DFT (r2SCAN) gives AlPt8 [I4/mmm] a modulus of elasticity in shear of 77 GPa and an elastic modulus (E) of 211 GPa.
DFT (r2SCAN) gives barium zirconate (BaZrO3) [I4/mcm] a modulus of elasticity in shear of 97 GPa and an elastic modulus (E) of 243 GPa. In the lab, BaZrO3 (Pm-3m) shows a shear modulus of 103 GPa and a Young's modulus of 240.5 GPa (polycrystal, 96% dense, 298 K).
DFT (r2SCAN) predicts that titanium diphosphide (TiP2) [I4/mcm] has a modulus of elasticity in shear of 89 GPa and an elastic modulus (E) of 219 GPa.
DFT (r2SCAN) predicts that Ga7ScN8 [Cm] has a modulus of elasticity in shear of 95 GPa and an elastic modulus (E) of 244 GPa.
DFT (r2SCAN) predicts that Mg2RuBr6 [P-31m] has a modulus of elasticity in shear of 9 GPa and an elastic modulus (E) of 22 GPa.
r2SCAN+rVV10 predicts that CdLi2Cl4 [Fd-3m] has a modulus of elasticity in shear of 10 GPa and an elastic modulus (E) of 27 GPa.
r2SCAN+rVV10 gives Al13AsP10S3 [P3] a modulus of elasticity in shear of 43 GPa and an elastic modulus (E) of 108 GPa.
DFT (r2SCAN) gives NbRbTe2 [P63/mmc] a modulus of elasticity in shear of 29 GPa and an elastic modulus (E) of 72 GPa.
r2SCAN+D4 gives Ta5Se2 [I4/mmm] a modulus of elasticity in shear of 43 GPa and an elastic modulus (E) of 109 GPa.
DFT (r2SCAN) predicts that GaHf2 [P63/mmc] has a modulus of elasticity in shear of 59 GPa and an elastic modulus (E) of 153 GPa.
DFT (r2SCAN) gives SnNi6W [Pmm2] a modulus of elasticity in shear of 77 GPa and an elastic modulus (E) of 207 GPa.
DFT (r2SCAN) predicts that BiPd5 [C2/m] has a modulus of elasticity in shear of 35 GPa and an elastic modulus (E) of 97 GPa.
DFT (r2SCAN) gives MgB16N16 [P3m1] a modulus of elasticity in shear of 357 GPa and an elastic modulus (E) of 806 GPa.
DFT (r2SCAN) predicts that Ti3Ru5B2 [P4/mbm] has a modulus of elasticity in shear of 130 GPa and an elastic modulus (E) of 333 GPa.
DFT (r2SCAN) predicts that V9RhCr2Mg6O24 [C2/m] has a modulus of elasticity in shear of 65 GPa and an elastic modulus (E) of 175 GPa.
r2SCAN+rVV10 gives Bi8Rh5 [P-1] a modulus of elasticity in shear of 27 GPa and an elastic modulus (E) of 72 GPa.
r2SCAN+rVV10 predicts that HfMgN2 [I41/amd] has a modulus of elasticity in shear of 161 GPa and an elastic modulus (E) of 385 GPa.
r2SCAN+rVV10 predicts that IrFeTa2GeSb [Pmn21] has a modulus of elasticity in shear of 93 GPa and an elastic modulus (E) of 242 GPa.
DFT (r2SCAN) predicts that Gd2KH2S2 [I4/mmm] has a modulus of elasticity in shear of 25 GPa and an elastic modulus (E) of 66 GPa.
DFT (r2SCAN) predicts that B2 AlIr has a modulus of elasticity in shear of 131 GPa and an elastic modulus (E) of 334 GPa.
DFT (r2SCAN) gives Mg3Nd6GeSe14 [P3] a modulus of elasticity in shear of 26 GPa and an elastic modulus (E) of 67 GPa.
r2SCAN+rVV10 gives Ti2Tl6O7 [R-3] a modulus of elasticity in shear of 20 GPa and an elastic modulus (E) of 51 GPa.
r2SCAN+rVV10 predicts that Mn4O4(HF)2(H5O2)(OH)4F5 [P-1] has a modulus of elasticity in shear of 29 GPa and an elastic modulus (E) of 72 GPa.
r2SCAN+rVV10 gives Zn2Sr2LiAs3 [P63/mmc] a modulus of elasticity in shear of 38 GPa and an elastic modulus (E) of 93 GPa.
r2SCAN+rVV10 gives Hg3TeSe2 [Cc] a modulus of elasticity in shear of 13 GPa and an elastic modulus (E) of 35 GPa.
r2SCAN+rVV10 predicts that GaB3As4 [I-42m] has a modulus of elasticity in shear of 100 GPa and an elastic modulus (E) of 235 GPa.
DFT (PBEsol) gives SnSc4Se3 [I4/mmm] a modulus of elasticity in shear of 47 GPa and an elastic modulus (E) of 118 GPa.
DFT (r2SCAN) gives Au4MgBa3 [Cmcm] a modulus of elasticity in shear of 15 GPa and an elastic modulus (E) of 39 GPa.
DFT (r2SCAN) predicts that TaWCN [P-6] has a modulus of elasticity in shear of 188 GPa and an elastic modulus (E) of 475 GPa.
DFT (r2SCAN) predicts that YMgO [Cmce] has a modulus of elasticity in shear of 22 GPa and an elastic modulus (E) of 59 GPa.
r2SCAN+rVV10 gives ZB gallium arsenide a modulus of elasticity in shear of 48 GPa and an elastic modulus (E) of 118 GPa. Measurements on it find a shear modulus of 48.7 GPa and a Young's modulus of 116 GPa.
DFT (r2SCAN) predicts that NiZr2N [Cmcm] has a modulus of elasticity in shear of 68 GPa and an elastic modulus (E) of 182 GPa.